Mg4STe3 [P-4m2], +1.5% biaxial strain in the (001) plane; PET-OMat-S (machine-learned potential) (remark: without LO-TO splitting); highest zone-center phonon frequency 295 cm⁻¹
GeSi14C [P3m1]; PET-OMat-S (machine-learned potential) (remark: without LO-TO splitting); highest zone-center phonon frequency 708 cm⁻¹
rhombohedral ordered AlP$_{0.5}$As$_{0.5}$ [R3m, No. 160], -0.75% uniaxial strain along [11-20]; DFT-PBE (remark: without LO-TO splitting); highest zone-center phonon frequency 409 cm⁻¹
tetragonal Mg$_{2}$HgSeTe$_{2}$ [I$\bar{4}$m2, No. 119], on the lattice of Cd2HgSeTe2; PET-OMAD-S (machine-learned potential) (remark: without LO-TO splitting); highest zone-center phonon frequency 266 cm⁻¹
rutile MgF2 [P42/mnm]; PET-OMat-S+D3(BJ) (machine-learned potential) (remark: without LO-TO splitting); highest zone-center phonon frequency 507 cm⁻¹ [lab value: highest zone-centre phonon 515 cm⁻¹ (polarized Raman scattering at room temperature)]
hexagonal VNbC$_{2}$ [P$\bar{6}$m2, No. 187]; PET-OMat-S (machine-learned potential) (remark: without LO-TO splitting); highest zone-center phonon frequency 618 cm⁻¹
WRuC [R3m]; PET-MAD-S 1.6 (machine-learned potential) (remark: without LO-TO splitting); highest zone-center phonon frequency 560 cm⁻¹
antiperovskite Ca$_{3}$SbN, -1% uniaxial strain along [110]; DFT-PBE (remark: without LO-TO splitting); highest zone-center phonon frequency 325 cm⁻¹
B2 CuPd [Pm-3m], +2% biaxial strain in the (001) plane, other dimensions held; MEAM (force field) (remark: without LO-TO splitting); highest zone-center phonon frequency 158 cm⁻¹
hexagonal AgBa$_{3}$N [P6$_{3}$/mmc, No. 194]; PET-OMat-S (machine-learned potential) (remark: without LO-TO splitting); highest zone-center phonon frequency 409 cm⁻¹
wurtzite BP [P63mc]; DFT-PBEsol (remark: without LO-TO splitting); highest zone-center phonon frequency 808 cm⁻¹ [lab value: BP (zinc blende, F-43m): highest zone-centre phonon 794 cm⁻¹ (300 K, Raman scattering)]
Sn3HfO8 [R-3]; DFT-PBEsol (remark: without LO-TO splitting); highest zone-center phonon frequency 656 cm⁻¹
SnZnO2 [P4mm]; SevenNet-l3i5+D3(BJ) (machine-learned potential) (remark: without LO-TO splitting); highest zone-center phonon frequency 579 cm⁻¹
inverse perovskite Sc$_{3}$AlN; PET-OMat-S (machine-learned potential) (remark: without LO-TO splitting); highest zone-center phonon frequency 496 cm⁻¹
orthorhombic calcium dibromide, +2.4% biaxial strain in the (100) plane; vdW-DF-cx (remark: without LO-TO splitting); highest zone-center phonon frequency 202 cm⁻¹
orthorhombic titanium monosilicide (TiSi) [Cmmm, No. 65], +1% uniaxial strain along [100]; DFT (LDA) (remark: without LO-TO splitting); highest zone-center phonon frequency 370 cm⁻¹
CuAu-ordered GaInP2 [P-4m2]; PET-OMat-S (machine-learned potential) (remark: without LO-TO splitting); highest zone-center phonon frequency 325 cm⁻¹ [lab value: GaInP2 (alloy, F-43m): highest zone-centre phonon 372 cm⁻¹ (infrared transmission)]
BiSbS3, sheet, +0.8% biaxial strain in its plane; PET-OMat-S (machine-learned potential) (remark: without LO-TO splitting); highest zone-center phonon frequency 259 cm⁻¹
mercury(II) bromide (HgBr$_{2}$), atomically thin sheet; DFT-PBEsol (remark: without LO-TO splitting); highest zone-center phonon frequency 165 cm⁻¹
Pd5TlSe [P4/mmm], on the lattice of Pd5CaSe; DFT-PBEsol (remark: without LO-TO splitting); highest zone-center phonon frequency 204 cm⁻¹
platinum(IV) sulfide (PtS$_{2}$), atomically thin sheet; DFT-PBE (remark: without LO-TO splitting); highest zone-center phonon frequency 325 cm⁻¹
hexagonal Sr$_{2}$Ag$_{5}$Cd$_{5}$ [P$\bar{6}$m2, No. 187]; SevenNet-l3i5 (machine-learned potential) (remark: without LO-TO splitting); highest zone-center phonon frequency 179 cm⁻¹
orthorhombic iron disulphide (FeS$_{2}$) [Pnnm, No. 58], on the lattice of FeSe2; DFT-PBEsol (remark: without LO-TO splitting); highest zone-center phonon frequency 354 cm⁻¹ [lab value: unstrained FeS2 (pyrite, cubic, Pa-3): highest zone-centre phonon 430 cm⁻¹ (single crystal, 300 K, micro-Raman)]
monoclinic Rb$_{2}$Cu$_{2}$Cl$_{3}$Br$_{3}$ [Cm, No. 8]; PET-OMat-S (machine-learned potential) (remark: without LO-TO splitting); highest zone-center phonon frequency 274 cm⁻¹
tetragonal Ni$_{2}$NBr [P$\bar{4}$m2, No. 115]; PET-MAD-S 1.6 (machine-learned potential) (remark: doubtful: it relaxed to a cell whose proportions differ from the given one's by over 8%; without LO-TO splitting); highest zone-center phonon frequency 657 cm⁻¹
rhombohedral TiPdSi$_{4}$ [R$\bar{3}$m, No. 166]; PET-OMat-S (machine-learned potential) (remark: without LO-TO splitting); highest zone-center phonon frequency 382 cm⁻¹
InBC [P-6m2]; DFT-PBE (remark: without LO-TO splitting); highest zone-center phonon frequency 712 cm⁻¹
tetragonal BaAl$_{2}$HfO$_{6}$ [P4/mmm, No. 123]; MACE-MPA-0 (machine-learned potential) (remark: without LO-TO splitting); highest zone-center phonon frequency 842 cm⁻¹
tetragonal Pb$_{2}$CGe [P$\bar{4}$m2, No. 115]; DFT-r2SCAN (remark: without LO-TO splitting); highest zone-center phonon frequency 431 cm⁻¹
Ga2Al4PAs5 [P3m1]; DFT-PBEsol (remark: without LO-TO splitting); highest zone-center phonon frequency 432 cm⁻¹
monoclinic ordered Ta$_{0.6}$Nb$_{0.4}$C [C2/m, No. 12]; SevenNet-0 (machine-learned potential) (remark: without LO-TO splitting); highest zone-center phonon frequency 539 cm⁻¹
rhombohedral PbSnSe$_{2}$ [R$\bar{3}$m, No. 166]; MACE-MPA-0 (machine-learned potential) (remark: without LO-TO splitting); highest zone-center phonon frequency 135 cm⁻¹